- X2-Y2SiO5: DFT (PBEsol) optical permittivity ε_opt 3.57; vs measured: electronic permittivity 3.12 (middle principal value, infrared generalized ellipsometry)
- B6P in R-3m: revTPSS volume 9 Å³/atom